{"formula": "WMo2S2Se2Te2", "sg": "P3m1", "case": "P3m1 order with 8% unlike pairs", "xc": "rVV10", "mean atomic volume [Å^3/atom]": 22.5}
{"formula": "CuIr7", "sg": "Fm-3m", "xc": "r2SCAN meta-GGA", "mean atomic volume [Å^3/atom]": 14.0}
{"formula": "BaLiP", "sg": "P63/mmc", "xc": "GGA-PBEsol", "mean atomic volume [Å^3/atom]": 24.7}
{"formula": "orthorhombic PbCsIBr2", "sg": "Cmc21", "xc": "AM05", "mean atomic volume [Å^3/atom]": 41.8}
{"formula": "monoclinic BiScS3", "sg": "P21/m", "xc": "PET-OMat-S (machine-learned potential)", "mean atomic volume [Å^3/atom]": 26.0}
{"formula": "monoclinic C10H6O6", "sg": "C2/c", "case": "at 6 GPa", "xc": "PET-OMAD-S+D3(BJ) (machine-learned potential)", "mean atomic volume [Å^3/atom]": 7.9, "experiment": "C10H6O6 (C2/c) at ambient pressure: volume = 10.47 Å³/atom (296 K, diffraction)"}
{"formula": "triclinic C12H18Cd2Cl4N6Se2", "sg": "P-1", "xc": "HSE06+D3", "mean atomic volume [Å^3/atom]": 12.5}
{"formula": "tetragonal InSe", "sg": "I4/mmm", "case": "+1% biaxial strain in the (001) plane", "xc": "r2SCAN meta-GGA", "mean atomic volume [Å^3/atom]": 25.4}
{"formula": "hexagonal AlSc2", "sg": "P63/mmc", "case": "+0.5% biaxial strain in the (10-10) plane", "xc": "r2SCAN meta-GGA", "mean atomic volume [Å^3/atom]": 21.4}
{"formula": "trigonal NiMo4W", "sg": "P3m1", "xc": "SevenNet-0 (machine-learned potential)", "mean atomic volume [Å^3/atom]": 15.1}
{"formula": "tetragonal Ga2Mn5Ge", "sg": "I-4m2", "xc": "MACE-MPA-0 (machine-learned potential)", "remark": "not the ground state", "mean atomic volume [Å^3/atom]": 13.1}
{"formula": "trigonal ordered Ta0.5Nb0.5S0.5Se1.5", "sg": "P-3m1", "case": "at 8 GPa", "xc": "HSE06+D3(BJ)", "mean atomic volume [Å^3/atom]": 18.1}
{"formula": "AuAgF5", "sg": "P-1", "xc": "r2SCAN meta-GGA", "mean atomic volume [Å^3/atom]": 15.2}
{"formula": "monoclinic Al3Zn7", "sg": "C2/m", "xc": "r2SCAN meta-GGA", "mean atomic volume [Å^3/atom]": 15.0}
{"formula": "monoclinic Au2AgK2FrP2", "sg": "C2/m", "xc": "PET-MAD-S 1.6+D3(BJ) (machine-learned potential)", "mean atomic volume [Å^3/atom]": 27.6}
{"formula": "monoclinic C6H6IP", "sg": "P21/m", "xc": "rVV10", "mean atomic volume [Å^3/atom]": 13.1}